Simulation summary

When MgCrO3 [Cmcm] is calculated with PBEsol+DMFT, the maximum PM-phase persistent d-shell moment is 1.917 μB and the largest instantaneous d-electron local moment is 2.279 μB.

We ran rVV10 on C8H8ClNO6 [P-1] and found that its cell volume per atom is 9.9 Å^3/atom. When it is measured, the volume is 10.37 Å³/atom (223 K, diffraction).

When Fe2MnTi [#123] is calculated with MACE-MPA-0 (machine-learned potential), the second-order elastic constant C44 is 96.07 GPa, the νH is 0.299, the speed of sound (longitudinal, polycrystalline) is 6.000 km/s, the polycrystalline transverse sound velocity is 3.215 km/s and the elastic Debye temperature θD is 461.0 K.

We ran PBEsol on LaSiNbO6 [#163] and found that its Voigt–Reuss–Hill shear modulus is 61.34 GPa, its isotropic Young's modulus in the Voigt–Reuss–Hill (VRH) scheme is 163.3 GPa, its second-order elastic constant C11 is 302.0 GPa, its second-order elastic constant C12 is 148.2 GPa and its second-order elastic constant C13 is 102.7 GPa.

When C4H9NO2Se [#2] (using the C4H9NO2S cell parameters) is calculated with GW (G₀W₀@PBEsol), the calculated energy gap is 6.65 eV.

When Cr4ScC4 [#87] (under uniaxial strain of +1% in the [110] direction) is calculated with SCAN+rVV10, the electronic density of states near the Fermi level (within about 0.2 eV) is 0.726 states/eV per atom.

We ran MACE-MPA-0 (machine-learned potential) on CdWN2 [P63/mmc] (remark: doubtful: it relaxed to a cell whose proportions differ from the given one's by over 8%) and found that its cell volume per atom is 12.3 Å^3/atom.

We ran r²SCAN on MgHgGe2P4 [I-4] and found that its cell volume per atom is 22.1 Å^3/atom.

When V6ZrHfGe4 [#38] (biaxially strained by +1.2% in the (001) plane) is calculated with r²SCAN+D3(BJ) (remark: doubtful: the average over energy may be far from the value at the Fermi level itself, and can even change the other way), the electronic density of states near the Fermi level (within about 0.4 eV) is 0.505 states/eV per atom.

When Zr2ZnMgP4O16 [#12] is calculated with PBEsol (remark: doubtful), the mh* (harmonic average over directions) is 3.505 m0.

When Zr3AlSe [Cmcm] is calculated with OFR2 (remark: doubtful: it includes the strain energy of another functional's geometry), the E_f is -0.72 eV/atom.

We ran HSE06 on Co4NiTa [#216] (remark: doubtful: the run may have ended in a false, metastable or unconverged electronic or spin state) and found that its magnetic moment per atom is 1.15 μB/atom.